Computed values

Task: estimate the r2SCAN+D3 result for alpha-lithium iridate in C2/m.
Answer: heat of formation -1.58 eV atom⁻¹

Task: estimate the PBE0 result for cubic magnesium chromite in Fd3̄m.
Answer: heat of formation -2.56 eV atom⁻¹
As measured, it has a formation enthalpy of -1784 kJ/mol, or -2.641 eV/atom (298.15 K, assessed experimental thermochemistry).

Task: estimate the r2SCAN meta-GGA result for D023 hafnium trialuminide.
Answer: heat of formation -0.44 eV atom⁻¹
When it is measured, the formation enthalpy is -148 kJ/mol (give or take 0.021, at 300 K, by direct drop calorimetry).

Task: estimate the DFT (PBE) result for cubic CaZrO3 in Pm-3m.
Answer: mean atomic volume 14.2 Å3/atom
Experimentally, it has a volume of 12.99 Å³/atom (diffraction).

Task: estimate the SCAN result for rocksalt silver bromide.
Answer: compression modulus 47 GPa
As measured, it has a bulk modulus of 40.6 GPa.

Q: What does rev-vdW-DF2 give for diaoyudaoite (sodium beta-alumina)?
A: The elastic constant C33 is 256 GPa, the elastic constant C44 is 37.6 GPa and the elastic constant C66 is 98.7 GPa.
Measurements on it find a C33 of 245 GPa (beta alumina, single crystal, inelastic neutron scattering), a C44 of 50 GPa (beta alumina, single crystal, inelastic neutron scattering) and a C66 of 108 GPa (beta alumina, single crystal, optical interferometry).

Task: estimate the r2SCAN meta-GGA result for isoferroplatinum (FePt₃).
Answer: heat of formation -0.30 eV atom⁻¹
In the lab, it shows a formation enthalpy of -82.6 kJ/mol (give or take 0.024).

Task: estimate the DFT (PBEsol) result for MnWO4 in P2/c (remark: the highest polar mode's).
Answer: long-wavelength transverse optical (TO) phonon frequency 779 cm⁻¹

Task: estimate the rev-vdW-DF2 result for orthorhombic K₂Hg₃Sn₂S₈ in Aea2.
Answer: heat of formation -0.56 eV atom⁻¹

Task: estimate the BEEF-vdW result for chalcopyrite CuGaS2 in I-42d.
Answer: compression modulus 69 GPa
As measured, it has a bulk modulus of 96 GPa (chalcopyrite).

Task: estimate the RPBE result for tetragonal Sr-122 in I4/mmm (remark: in its own antiferromagnetic order).
Answer: net magnetic moment μ 0.00 μ_B/atom

Q: What does optB88-vdW give for CaC2-type lutetium dicarbide?
A: The heat of formation is -0.29 eV atom⁻¹.
Experimentally, LuC2 (I4/mmm) has a formation enthalpy of -117 kJ/mol, or -0.404 eV/atom (298 K).